BaZn2O3 (#36) by HSE06 -> calculated least direct gap 3.59 eV
CdInSbTe (Pmm2) by HSE06 -> calculated least direct gap 0.62 eV, calculated band gap with spin-orbit coupling 0.46 eV
NiSc7Br12 (R-3) by HSE06 -> calculated least direct gap 1.08 eV
KCuSe4 (P212121) by HSE06 -> calculated least direct gap 1.69 eV, calculated band gap with spin-orbit coupling 1.68 eV
colquiriite-type LiCaGaF6 by HSE06 -> calculated least direct gap 9.29 eV, calculated band gap with spin-orbit coupling 9.22 eV
Cu2CdSnTeSe3 (#8) by HSE06+D3 -> calculated least direct gap 0.75 eV, calculated band gap with spin-orbit coupling 0.65 eV, density 6.03 g/cm³, energy above competing phases 10 meV/atom
Cs2GeO2Se (#2) by HSE06 -> calculated least direct gap 3.83 eV, calculated band gap with spin-orbit coupling 3.77 eV
BaMg2P2 (#164) by HSE06 -> calculated least direct gap 2.50 eV, calculated band gap with spin-orbit coupling 1.77 eV, density 3.29 g/cm³, energy above competing phases -117 meV/atom
Rb2MgH4 (Pnma) by HSE06 -> calculated least direct gap 5.01 eV, calculated band gap with spin-orbit coupling 4.97 eV
In3Ga5O12 (#230) by HSE06 -> calculated least direct gap 3.39 eV, calculated band gap with spin-orbit coupling 3.39 eV
Cu2ZnSiS4 (#31) by HSE06 -> calculated least direct gap 2.67 eV; vs experiment: smallest direct gap = 3.39 eV (wurtz-stannite, single crystal, E perpendicular to c, extrapolated to 0 K, piezoreflectance)
BaSrZnWO6 (#216) by HSE06 -> calculated least direct gap 4.58 eV; vs experiment: BaSrZnWO6 (Fm-3m): band gap = 3.5 eV (powder, 295 K, diffuse reflectance)
Sr2BeO3 (#15) by HSE06 -> calculated least direct gap 5.26 eV
spinel ZnRh2O4 by HSE06 -> calculated least direct gap 2.90 eV; vs experiment: band gap = 2.1 eV (normal spinel, approximate; ligand-field gap)
GeVO(PO4) (Pna21) by HSE06 -> calculated least direct gap 3.16 eV, density 3.90 g/cm³, energy above competing phases 142 meV/atom
Mg3WN4 (#31) by r²SCAN -> calculated least direct gap 4.19 eV
K2ZrTe3 (#14) by HSE06 -> calculated least direct gap 0.73 eV
G-Pr2Si2O7 by HSE06 (remark: 4f levels left out) -> calculated least direct gap 6.93 eV
TlScTiO4 (#129) by HSE06 -> calculated least direct gap 3.28 eV
Cd3BeSe4 (#121) by HSE06+D3 -> calculated least direct gap 2.16 eV, calculated band gap with spin-orbit coupling 2.02 eV, density 5.66 g/cm³, energy above competing phases 21 meV/atom
Ga2Si2O7 (#14) by HSE06 -> calculated least direct gap 5.86 eV, calculated band gap with spin-orbit coupling 5.83 eV
La2(CN2)3 (#12) by HSE06 -> calculated least direct gap 3.84 eV, calculated band gap with spin-orbit coupling 3.80 eV
BiScO3 (#161) by HSE06 -> calculated least direct gap 4.49 eV, calculated band gap with spin-orbit coupling 4.07 eV, density 7.20 g/cm³, energy above competing phases 37 meV/atom
Tl2HgSnSe4 (I-42m) by HSE06 -> calculated least direct gap 1.30 eV, density 7.39 g/cm³, energy above competing phases 0 meV/atom; vs experiment: band gap = 1.26 eV, density = 7.7871 g/cm³ (tetragonal, X-ray density)
CdAlSbTe (#160) by HSE06 -> calculated least direct gap 1.78 eV
Bi2SeS2 (#166) by HSE06 -> calculated least direct gap 1.41 eV
Cd3TeS2 (#9) by HSE06 -> calculated least direct gap 1.69 eV, calculated band gap with spin-orbit coupling 1.57 eV
TaBO4 (I41/amd) by HSE06 -> calculated least direct gap 5.34 eV, calculated band gap with spin-orbit coupling 5.30 eV
Al2Se3 (#166) by HSE06 -> calculated least direct gap 1.85 eV; vs experiment: Al2Se3 (wurtzite, P63mc): band gap = 3.1 eV (298 K)
Sr2Ga2O5 (#61) by HSE06 -> calculated least direct gap 4.83 eV, density 5.05 g/cm³, energy above competing phases 8 meV/atom
Pb2Bi2Po2S3 (#164) by HSE06 -> calculated least direct gap 0.64 eV
CaVSi4O11 (#33) by r2SCAN+U -> calculated least direct gap 3.12 eV